{"formula": "orthorhombic CsCuZrS3", "sg": "Cmcm", "xc": "DFT (LDA)", "volume per atom [Å³ per atom]": 22.2}
{"formula": "cubic Cs2KMnF6", "sg": "Fm-3m", "xc": "LAK", "length of lattice vector a [angstrom]": 9.012, "observed": "a = 9.067 Å (single crystal, single-crystal X-ray diffraction)"}
{"formula": "zircon-type ScPO4", "sg": "I41/amd", "xc": "DFT-r2SCAN", "length of lattice vector a [angstrom]": 6.591, "unit cell dimension c [angstrom]": 5.793, "observed": "a = 6.578, c = 5.796 Å (tetragonal)"}
{"formula": "BaHgSe2", "sg": "Pmc21", "xc": "vdW-DF-cx", "volume per atom [Å³ per atom]": 30.5, "observed": "volume = 30.76 Å³/atom (153 K, diffraction)"}